{"formula": "cubic carbon", "sg": "#227", "case": "indium at a substitutional site", "xc": "r2SCAN with HSE06 band edges", "transition level ε(2+/+) measured from the VBM [eV]": 0.08, "transition level ε(2+/+) measured down from the CBM [eV]": 5.22, "transition level ε(+/0) measured from the VBM [eV]": 0.97, "transition level ε(+/0) measured down from the CBM [eV]": 4.33, "transition level ε(0/-) measured from the VBM [eV]": 1.84, "transition level ε(0/-) measured down from the CBM [eV]": 3.46}
{"formula": "BeGeN2", "sg": "Pna21", "case": "interstitial Ge", "xc": "HSE06", "transition level ε(4+/2+) measured from the VBM [eV]": 2.88, "transition level ε(4+/2+) measured down from the CBM [eV]": 2.15, "transition level ε(2+/0) measured from the VBM [eV]": 3.05, "transition level ε(2+/0) measured down from the CBM [eV]": 1.98, "transition level ε(0/-) measured from the VBM [eV]": 3.62, "transition level ε(0/-) measured down from the CBM [eV]": 1.41}
{"formula": "monoclinic Lu(SeO3)F", "sg": "#11", "case": "nitrogen replacing oxygen, at (0.08, 0.25, 0.47), Wyckoff 2e, for the growth condition that minimizes the defect's E_f", "xc": "r2SCAN with HSE06 band edges", "E_f(q = +1, EF = E_VBM) [eV]": 2.41, "E_f(q = 0, EF = E_VBM) [eV]": 4.25, "E_f(q = -1, EF = E_VBM) [eV]": 6.62}
{"formula": "BaYLaPdO5", "sg": "P4/mbm", "case": "random alloy", "xc": "r2SCAN", "E_f [eV atom⁻¹]": -2.9}
{"formula": "titania(B)", "case": "chlorine replacing oxygen, 4i position, fractional coordinates 0.13, 0, 0.5", "xc": "r2SCAN with HSE06 band edges", "remark": "further charges may be stable", "spectral width of the emission at room temperature (h⁺ capture, initial q = 0) [eV]": 0.54}
{"formula": "monoclinic C12H8FeN10(100) slab", "sg": "#12", "case": "top layer H, then H, C, C, CH, N and C", "xc": "r2SCAN+rVV10", "Δz of surface H (positive away from the slab center) [Å]": -0.14}
{"formula": "monoclinic ordered Hf0.5Zr0.5O2", "sg": "#7", "case": "gallium–titanium complex (Ga_{Hf}–Ti_{Hf}), compositionally ordered alloy", "xc": "HSE06", "remark": "some electrons of Ga_Hf–Ti_Hf(-4) may be the host's own; the host may rearrange around Ga_Hf–Ti_Hf(-4)", "complex binding energy (positive means attraction) for (Ga_{Hf}–Ti_{Hf})[4-] formed from Ga_{Hf}[2-] + Ti_{Hf}[2-] [eV]": -0.26}
{"formula": "baddeleyite (zirconium oxide)", "case": "strontium–fluorine complex (Sr_{Zr}–F_{i})", "xc": "PBE0", "remark": "Sr_Zr–F_i(-1) can rearrange into a lower defect; the host may rearrange around Sr_Zr–F_i(-1); Sr_Zr–F_i can rearrange into a lower defect; the host may rearrange around Sr_Zr(0); F_i can rearrange into a lower defect", "complex binding energy (positive means attraction) for (Sr_{Zr}–F_{i})[-] formed from Sr_{Zr}[0] + F_{i}[-] [eV]": 2.27}
{"formula": "AgGaS0.5Se1.5", "sg": "I-42d", "case": "random alloy", "xc": "r2SCAN", "mean nearest-neighbour Ag–S distance [Å]": 2.55, "mean nearest-neighbour Ag–Se distance [Å]": 2.66, "mean nearest-neighbour Ga–S distance [Å]": 2.31, "mean nearest-neighbour Ga–Se distance [Å]": 2.42}
{"formula": "stibnite antimony(III) sulfide(201) slab", "sg": "#62", "case": "top layer S, then 2 Sb, from the bulk band edges", "xc": "r2SCAN+rVV10", "electron affinity χ [eV]": 4.1}
{"formula": "triclinic Li4WO5", "sg": "#2", "case": "chlorine replacing oxygen, 2i position, fractional coordinates 0.28, 0.01, 0.25", "xc": "HSE06", "remark": "further charges may be stable", "transition level ε(+/-) measured from the VBM [eV]": 4.17, "transition level ε(+/-) measured down from the CBM [eV]": 0.89}
{"formula": "InGa3N4", "sg": "P-43m", "case": "N vacancy, in equilibrium with the phases into which the crystal would decompose", "xc": "r2SCAN with HSE06 band edges", "energy of defect formation with the Fermi level at the gap centre [eV]": 1.36}
{"formula": "rhombohedral Ca3Cu2Al7(10-11) slab", "sg": "#166", "case": "top layer half a plane of Ca, then Al, Ca and Cu", "xc": "r2SCAN", "Δz of surface Ca (positive away from the slab center) [Å]": -0.28}
{"formula": "SnS0.5Se0.5", "sg": "#62", "case": "random substitutional alloy", "xc": "r2SCAN+rVV10", "V/N [Å³/atom]": 26}
{"formula": "hexagonal ordered W0.5Mo0.5S2", "sg": "#187", "case": "sulfur on the tungsten site", "xc": "HSE06", "transition level ε(0/-) measured from the VBM [eV]": 1.00, "transition level ε(0/-) measured down from the CBM [eV]": 0.37}
{"formula": "NpH2", "sg": "Fm-3m", "xc": "r2SCAN", "E_f [eV atom⁻¹]": -0.6, "experiment": "formation enthalpy -117.1 kJ/mol"}
{"formula": "tetragonal BaCaZn", "sg": "#129", "xc": "r2SCAN+rVV10", "exfoliation energy [meV/Å^2]": 46.2, "exfoliation energy per atom [meV/atom]": 117, "N(EF) of the monolayer [per eV per atom]": 0.81, "monolayer work function [eV]": 2.72, "layer thickness between outermost atomic planes [Å]": 10.20}
{"formula": "Ca0.75Y0.25VO3", "sg": "#62", "case": "random substitutional alloy", "xc": "r2SCAN+U", "V/N [Å³/atom]": 11}
{"formula": "monoclinic C9H6CoN6O2(100) slab", "sg": "#12", "case": "top layer N, then N", "xc": "r2SCAN+rVV10", "sphere-integrated magnetisation of the outermost cobalt atoms [μB]": 2.50}
{"formula": "Ba8RhPtAu2", "sg": "P2/m", "case": "(010) surface, ending in Ba2Pt over Ba2Au and, on the other side, ending in Ba2Au over Ba2Rh", "xc": "r2SCAN", "average surface formation energy [J m⁻²]": 0.49, "directionally averaged mean tensile surface stress f [N/m]": 0.2}
{"formula": "HIO3", "sg": "P212121", "case": "(001) surface, ending in O over O, from the bulk band edges", "xc": "HSE06", "ionization potential [eV]": 9.8}
{"formula": "ScSbSe3", "sg": "R3m", "case": "Sb vacancy, in the growth that favours it most", "xc": "r2SCAN+rVV10 with HSE06 band edges", "remark": "further charges may be stable", "energy of defect formation with the Fermi level at the gap centre [eV]": -1.67}
{"formula": "LaRh0.5Co1.5Ge2", "sg": "#139", "case": "random substitutional alloy", "xc": "r2SCAN", "E_f [eV atom⁻¹]": -0.6}
{"formula": "tetragonal In2TeSe4(101) slab", "sg": "#87", "case": "top layer Se, then In", "xc": "r2SCAN+rVV10", "Δz of surface Se (positive away from the slab center) [Å]": 0.26}